Calculated properties

* CsCl-type CaPd (space group Pm-3m, cubic): SCAN formation enthalpy -0.69 eV per atom
* GeSi4C7 (space group P-6): PBE+D3(BJ) cell volume per atom 12.9 A^3/atom
* Cu2ScAlO4 (space group P-1, triclinic), lattice fixed to that of Cu2InAlO4: mBJ calculated lowest direct bandgap 2.031 eV
* GaS, two-dimensional structure: PBEsol (remark: without LO-TO splitting) highest-frequency Γ mode without LO–TO splitting 371 cm^-1
* CaCl2-type CaBr2, -0.5% [010] uniaxial strain: GLLB-SC electron effective mass 0.36 m_0
* Li4AgF5 (space group I4/mmm): PBEsol electron effective mass 0.89 m_0
* Cd5S2SeTe2 (space group R3m, rhombohedral), -2.25% [0001] uniaxial strain: PBEsol frequency of the lowest Γ-point optical mode (negative values denote imaginary frequencies) 19.81 cm^-1
* PbSi2CGe2 (space group P3m1): r2SCAN density of electronic states g(E) within roughly 0.2 eV on either side of the Fermi level 0.045 states/eV per atom
* SnCSi6 (space group P-42m, tetragonal), +1.5% [001] uniaxial strain: PBE mean transverse normal strain -0.411 %
* GeS, two-dimensional structure: HSE06 ionization energy 5.47 eV
* ReSSe (space group P-3m1, trigonal): LDA density of electronic states g(E) within roughly 0.2 eV on either side of the Fermi level 0.629 states/eV per atom
* CdPbSSe (space group R3m, rhombohedral), biaxial ε∥ = -2%, (10-10) plane: PBEsol energy relative to the unstrained structure 6.213 meV per atom, average in-plane stress (tensile positive) -2.015 GPa
* RhO2 (space group Fm-3m, cubic): PBE cell volume per atom 9.9 A^3/atom
* orthorhombic tridymite (SiO2) (space group C222_1, orthorhombic): PBE+D3(BJ) (remark: doubtful) harmonic average of the effective mass of holes over crystal directions 2.418 m_0
* TiTaNb4N6 (space group P3m1, trigonal), applied [0001]–[1-100] shear of +6.75%: PBE density of electronic states g(E) within roughly 0.4 eV on either side of the Fermi level 0.285 states/eV per atom, energy relative to the unstrained structure 27.24 meV per atom, stress in shear 11.54 GPa
* Sc2InGaO6 (space group P-6m2): PBEsol cell volume per atom 12.0 A^3/atom
* Sb4Bi3Br3 (space group C2/m, monoclinic), pressure: 4 GPa: PBEsol (remark: doubtful) density of electronic states g(E) within roughly 0.2 eV on either side of the Fermi level 0.377 states/eV per atom
* zinc-blende ZrC (space group F-43m, cubic): PBE formation enthalpy -0.31 eV per atom; vs observed: ZrC (cubic, NaCl-type, Fm-3m): formation enthalpy = -184.6 kJ/mol
* Al2AsP (space group Imm2, orthorhombic): optB88-vdW calculated band gap 0.00 eV
* CdMnSiO5 (space group C2/c, monoclinic): r2SCAN largest atomic spin magnetic moment 2.890 Bohr magnetons
* In2Hf2O7 (space group Fd-3m, cubic), pressure: 6 GPa: HSE06@PBE calculated band gap 1.88 eV
* NaBaZrBiO6 (space group F-43m, cubic), biaxial ε∥ = -1.2%, (001) plane: HSE06@PBE calculated band gap 3.04 eV
* InNa3O2 (space group Pmmm, orthorhombic): SevenNet-l3i5 (machine-learned potential) Voigt–Reuss–Hill shear modulus 20.06 GPa, Hill Young's modulus EH 49.52 GPa, Γ-point frequency of the computational cell's topmost phonon branch 379.2 cm^-1, ν_VRH 0.234, longitudinal sound speed in the polycrystalline material 4.126 km/s, shear sound speed (polycrystalline) 2.432 km/s
* La2NCl3 (space group Ibam, orthorhombic), (001) biaxial strain, ε∥ = +1%, ε⊥ = 0: HSE06@PBE calculated lowest direct bandgap 4.810 eV
* PtO2, sheet, +0.8% biaxial strain in its plane: PBEsol electron affinity χ 5.29 eV
* Cu3In2AlO6 (space group C2/m, monoclinic): SevenNet-0 (machine-learned potential) Voigt–Reuss–Hill shear modulus 36.55 GPa, Hill Young's modulus EH 100.6 GPa, ν_VRH 0.376, longitudinal sound speed in the polycrystalline material 5.630 km/s, shear sound speed (polycrystalline) 2.507 km/s, Debye temperature derived from elastic moduli 358.9 K
* Si3C2 (space group Cm, monoclinic), -0.8% [010] uniaxial strain: PBE density of electronic states g(E) within roughly 0.2 eV on either side of the Fermi level 0.152 states/eV per atom, energy relative to the unstrained structure 0.758 meV per atom, σ_uniaxial (tensile > 0) -2.119 GPa
* ScGe2SbTe5 (space group P3m1, trigonal): rev-vdW-DF2 cell length a 4.214 Å, lattice constant c 17.06 Å, density ρ 6.011 g cm⁻³, ⟨dNN⟩ 2.931 Å, minimum first-shell distance around Te 2.887 Å, longest Te bond length in the first coordination shell 3.262 Å
* V2GeO (space group Cmmm, orthorhombic): PBE frequency of the lowest Γ-point optical mode (negative values denote imaginary frequencies) -178.7 cm^-1
* BaSnP2O8 (space group C2/m, monoclinic), +2.4% [001] uniaxial strain: r2SCAN+D3(BJ)-ATM cell volume per atom 14.2 A^3/atom; vs observed: unstrained BaSnP2O8 (C2/m): volume = 14.13 Å³/atom (293 K, diffraction)
* ScGe2SbS5, two-dimensional structure: PBE cell length a 3.833 Å, ⟨dNN⟩ 2.646 Å, distance between the outermost atomic planes 12.48 Å, minimum first-shell distance around Sb 2.649 Å, longest Sb bond length in the first coordination shell 2.906 Å
* MnPdPt3Ni3 (space group P4mm, tetragonal): SevenNet-l3i5 (machine-learned potential) C44 2.23 GPa, ν_VRH 0.414